Computed values

GeBi2S2Te2 [Pmm2], at 1 GPa / PBEsol / volume: 28.4 Å³/atom
In$_4$NP$_2$As [No. 6] / r2SCAN / volume: 23.4 Å³/atom
Fe$_5$Pt$_4$Ni [No. 123] / HSE06 / volume: 13.8 Å³/atom
MoReTe$_4$ [No. 11] / r2SCAN+D3(BJ) / volume: 25.6 Å³/atom
Sn$_3$CdS$_2$Se$_2$ [No. 166] / PBEsol / volume: 24.0 Å³/atom
Sc$_4$RuCu$_2$Zn [No. 166] / HSE06 / volume: 17.5 Å³/atom
Mo$_2$C (dimolybdenum carbide) [No. 62] / r2SCAN / volume: 12.4 Å³/atom
Mg$_2$TiO$_4$ (magnesium orthotitanate) [No. 74] / rigid-ion Morse (force field) / volume: 11.0 Å³/atom
BeCdZnSe3 [Imm2], -3.6% uniaxial strain along [010] / LDA / volume: 21.2 Å³/atom
Pt$_3$CuAl$_4$ [No. 47] / r2SCAN / volume: 14.0 Å³/atom
SiO$_2$ (silicon dioxide) [No. 40] / r2SCAN / volume: 15.2 Å³/atom; vs expt.: SiO2 (P3121): volume = 12.58 Å³/atom (diffraction)
Co2Ag3Al3 [P4/mmm], at 10 GPa / MACE-MPA-0 (machine-learned potential) / volume: 13.6 Å³/atom
Ta$_2$MoO$_8$ [No. 35] / r2SCAN / volume: 13.9 Å³/atom
Ti2Ni4ZnAl [P-3m1] / r2SCAN-L / volume: 13.2 Å³/atom
Sr2CoAuIn4 [Amm2] / WC / volume: 24.1 Å³/atom
ScBi$_2$Se$_4$ [No. 166] / GFN1-xTB (tight binding) (remark: doubtful: it relaxed to a cell whose proportions differ from the given one's by over 8%) / volume: 22.7 Å³/atom
Cu2ZnSnSSe3 [P1] / PET-MAD-S 1.6 (machine-learned potential) / volume: 22.3 Å³/atom
Pb4HgSe5 [R-3m] / HSE06 / volume: 28.0 Å³/atom
V$_4$CrSe$_4$ [No. 87] / PBEsol / volume: 16.1 Å³/atom
CGa4Cl6O [R3m], at 1 GPa / HSE06+D3 / volume: 24.8 Å³/atom
CdSnO$_2$ [No. 25], under 16 GPa / PET-OMat-S+D3(BJ) (machine-learned potential) / volume: 13.1 Å³/atom
PtCo2Ge4 [R-3m] / MACE-MPA-0 (machine-learned potential) / volume: 15.3 Å³/atom
Ag$_2$POF$_5$ [No. 44] / PBEsol / volume: 15.9 Å³/atom
MnFe$_4$Pt$_4$Ni [No. 99] / PET-OMat-S (machine-learned potential) / volume: 13.7 Å³/atom
Ba$_2$GeF$_8$ [No. 12] / PET-MAD-S 1.6 (machine-learned potential) / volume: 17.2 Å³/atom
UCo$_4$Sn [No. 216], +1% [111] uniaxial strain / PBEsol+SOC / volume: 13.5 Å³/atom
IrFeZn$_6$ [No. 25] / HISS (remark: not the ground state) / volume: 13.9 Å³/atom
SnS (tin(II) sulfide) [No. 194], under 1.5 GPa / r2SCAN / volume: 24.0 Å³/atom; vs expt.: SnS (Pnma) at ambient pressure: volume = 24.54 Å³/atom (diffraction)
HfV3 [P4/nmm] / PBEsol / volume: 15.0 Å³/atom
Ir$_7$Ge$_2$Si$_2$ [No. 156] / PBEsol / volume: 15.0 Å³/atom
TaNbPd [No. 129], -3% (001) biaxial strain / PET-OMat-S (machine-learned potential) / volume: 16.9 Å³/atom
RuCu$_5$ [No. 65], under 5 GPa / HSE06 / volume: 11.9 Å³/atom